In the lab, Tl6SeI4 (P4/mnc) shows a band gap of 1.86 eV (single crystal, indirect). Within HSE06 with spin-orbit coupling, Tl6SeI4 [P4/mnc] (on the r2SCAN+rVV10 structure) is found to have a calculated VBM–CBM gap of 1.66 eV.
As measured, K3SmAs2S8 (C2/c) has a band gap of 2.2 eV (UV/vis/NIR spectroscopy). K3SmAs2S8 [C2/c] (on the r2SCAN+rVV10 structure) was studied in HISS (remark: 4f levels left out), where its calculated VBM–CBM gap equals 3.25 eV.
In the lab, Tl2Te3 (C2/c) shows a band gap of 0.7 eV (single crystal, conductivity and Hall effect). Within QSGW with the vertex, dithallium tritelluride [Cc] (on the r2SCAN+rVV10 structure) is found to have a calculated VBM–CBM gap of 0.73 eV.
Within LAK, monazite-(Nd) (neodymium(III) phosphate) (remark: 4f levels left out) is found to have a calculated VBM–CBM gap of 6.32 eV.
tetragonal barium tungsten oxide was studied in r2SCAN0, where its calculated VBM–CBM gap equals 7.56 eV.
Experimentally, RbAuI3 (C2/m) has a band gap of 1.11 eV (distorted double perovskite, monoclinic, powder absorption spectroscopy). Within HSE06, corrected for spin-orbit coupling, RbAuI$_3$ [C2/m] is found to have a calculated VBM–CBM gap of 1.41 eV.
In experiments on Er2CdS4 (Fd-3m), the band gap is 1.8 eV (spinel). Within DD-r2SCANH, Er$_2$CdS$_4$ [Fd$\bar{3}$m] (on the r2SCAN structure) (remark: 4f levels left out) is found to have a calculated VBM–CBM gap of 2.65 eV.
Experimentally, Cs3Bi2I6Cl3 (P-3m1) has a band gap of 2.07 eV. Cs3Bi2I6Cl3 [P-3m1] (on the r2SCAN+rVV10 structure) was studied in CAM-B3LYP, where its calculated VBM–CBM gap equals 5.08 eV.
Experimentally, Ag2MoO4 (Fd-3m) has an optical gap of 3.38 eV (the highest of five samples, the lowest being 3.30 eV, at an unstated temperature, by diffuse reflectance, on a powder). Within r2SCAN0, cubic silver orthomolybdate is found to have a calculated VBM–CBM gap of 4.72 eV.
In experiments on CuCl (F-43m), the band gap is 3.31 eV. Within r2SCAN0, zinc-blende CuCl [F-43m] is found to have a calculated VBM–CBM gap of 3.35 eV.
Experimentally, Sn3N4 (Fd-3m) has a band gap of 1.55 eV (γ, spinel). spinel tritin tetranitride was studied in r2SCAN, where its calculated VBM–CBM gap equals 0.88 eV.
Experimentally, V3Sn (Pm-3n) has a band gap of 0 eV (A15, a metal, no gap). Within OFR2, A15 V$_3$Sn [Pm$\bar{3}$n] is found to have a calculated VBM–CBM gap of 0.00 eV.